Calculated properties

With GGA-PBE, we obtain for inverse spinel magnesium gallium oxide (Imma) (-1.6% uniaxial strain along [010]) (remark: doubtful) a directionally averaged hole effective mass (harmonic mean) of 0.868 m0.

Calculations on ordered PbHf0.5Ti0.5O3 (P4mm) with r²SCAN (remark: doubtful) yield a conduction-band effective mass of 0.88 m0.

Calculations on HfSn2SiO8 (Cmmm) (-1.5% biaxial strain in the (001) plane) with MACE-MPA-0 (machine-learned potential) yield a volume per atom of 11.1 Å³ per atom.

With HSE06@PBE, we obtain for BiLi2NbO6 (R3) a computed Eg^dir of 2.862 eV.

Measurements on unstrained NbN0.75 (alloy) find a band gap of 0 eV (metallic, no gap). With GGA-PBE, we obtain for tetragonal N3Nb4 (-1.6% biaxial strain in the (001) plane) a computed electronic band gap of 0.00 eV.

With GGA-PBE, we obtain for CdHgTe3Zn (P3m1) an incompressibility of 37 GPa.

With PBE+D3(BJ), we obtain for I2SSb2Se (Pmn21) (+1.2% uniaxial strain along [010]) a cell parameter a of 4.077 Å, a cell length b of 8.653 Å, a lattice constant c of 10.22 Å, a crystal density of 5.607 g/cm^3, a nearest-neighbor distance averaged over all atoms of 2.763 Å and a minimum first-shell distance around S of 2.506 Å.

With GGA-PBEsol, we obtain for C5NNb2Ta2V2 (Pm) a density of states within about 0.4 eV of the Fermi energy of 0.473 states/eV per atom.

Calculations on ordered GaTe0.25Se0.625S0.125 (P3m1) (-0.5% uniaxial strain along [11-20]) with LDA yield a computed electronic band gap of 0.23 eV.

Calculations on ordered MoS1.5Se0.5 (Pm) with GGA-PBE (remark: doubtful: it includes the strain energy of another functional's geometry) yield a formation enthalpy of -0.83 eV atom⁻¹.

With GGA-PBEsol, we obtain for cubic disilver oxide (Pn-3m) (remark: doubtful) a c11 of 86.77 GPa, a c12 of 87.17 GPa and a c44 of -4.22 GPa.

With rigid-ion Morse (force field), we obtain for ordered Mg0.5Zn0.5SnO3 (Cm) a VRH shear modulus G of 36.58 GPa, a VRH Young's modulus of 96.79 GPa, a Poisson's ratio (Voigt–Reuss–Hill average) of 0.323, a polycrystalline longitudinal elastic wave velocity vl of 4.887 km/s, an aggregate shear-wave velocity VS of 2.499 km/s and a θD from elastic constants of 364.1 K.

Calculations on CN2NbTa2 (Imm2) (+1% biaxial strain in the (001) plane) with GGA-PBE yield a density of states within about 0.4 eV of the Fermi energy of 0.242 states/eV per atom, a strain energy per atom of 4.061 meV atom⁻¹ and a mean in-plane stress σ∥ (positive = tensile) of 5.517 GPa.

Calculations on In2GaAl3P6 (P3m1) with GGA-PBE (remark: without LO-TO splitting) yield a maximum zone-center phonon frequency (no LO-TO splitting) of 447 1/cm.

Calculations on Sb2TiAlO6 (I4/m) (at 12 GPa) with PET-MAD-S 1.6 (machine-learned potential) yield a volume per atom of 10.5 Å³ per atom.

With SevenNet-l3i5 (machine-learned potential), we obtain for CdMgS3Zn (P3m1) a volume per atom of 23.1 Å³ per atom.

With BLYP, we obtain for ordered Mg0.2Zn0.8S (R3m) (at 16 GPa) a directionally averaged hole effective mass (harmonic mean) of 0.467 m0.

With PBE+D3(BJ), we obtain for Au3In4Sn (P4mm) a crystal density of 11.06 g/cm^3, a nearest-neighbor distance averaged over all atoms of 2.988 Å, a cell parameter a of 3.270 Å, a lattice constant c of 16.41 Å and an average distance from the Au site to its first coordination shell of 3.122 Å.

Calculations on Nb3V3As2 (R32) with SevenNet-l3i5 (machine-learned potential) yield a formation enthalpy of -0.34 eV atom⁻¹.

With r²SCAN, we obtain for a two-dimensional structure of ordered NbS0.5Se1.5 a computed electronic band gap of 0.00 eV.

Calculations on ordered Ga0.75Al0.25N (P-43m) (+1.6% biaxial strain in the (001) plane, other dimensions held) with GGA-PBEsol yield a lowest zone-centre optic mode frequency (negative when imaginary) of 187.1 1/cm.

With GGA-PBEsol, we obtain for Al4MoTi (Amm2) (-1% biaxial strain in the (010) plane) a cell parameter a of 3.913 Å, a cell length b of 3.891 Å, a lattice constant c of 11.88 Å, a crystal density of 4.624 g/cm^3, a nearest-neighbor distance averaged over all atoms of 2.659 Å and a minimum first-shell distance around Al of 2.650 Å.

With PBE+D3(BJ), we obtain for ReSe3TaTe (P3m1) (at 6 GPa) a net magnetic moment μ of 0.00 μB/atom.

In the lab, GaP (F-43m) shows a volume of 20.24 Å³/atom (diffraction). Calculations on wurtzite gallium monophosphide (P63mc) with r²SCAN yield a volume per atom of 20.3 Å³ per atom.

Calculations on ordered CdSe0.5Te0.5 (P3m1) with HSE06@PBE yield a computed Eg^dir of 0.790 eV.

Calculations on MoN5Ti4 (R-3m) with r²SCAN (remark: doubtful) yield a density of states within about 0.2 eV of the Fermi energy of 0.401 states/eV per atom.

Calculations on a sheet of Mo3S4Se2 with GGA-PBEsol yield an IP of 5.72 eV.

Calculations on TiMn3O6 (R3) with PBE+rVV10L yield a directionally averaged hole effective mass (harmonic mean) of 1.110 m0 and a largest on-site spin moment of 4.119 μB.

Calculations on GeBiSbSe4 (I-4m2) (at 4.5 GPa) with GGA-PBEsol yield a cell parameter a of 5.593 Å, a lattice constant c of 10.98 Å, a crystal density of 6.951 g/cm^3, a nearest-neighbor distance averaged over all atoms of 2.733 Å, a minimum first-shell distance around Se of 2.645 Å and a maximum first-shell bond length around selenium of 2.847 Å.

With PBE+D3(BJ), we obtain for Mo3S5Se3Ta (Pm) (-1.5% uniaxial strain along [001]) a computed electronic band gap of 0.00 eV.

Calculations on LaNbO4 (lanthanum orthoniobate) (P-4m2) with LDA yield a formation enthalpy of -3.25 eV atom⁻¹.

With RPBE, we obtain for Cd6S3Se2Te (P3m1) (+1.5% biaxial strain in the (0001) plane, other dimensions held) (remark: doubtful: so small a gap may close between the k-points) a computed electronic band gap of 0.06 eV.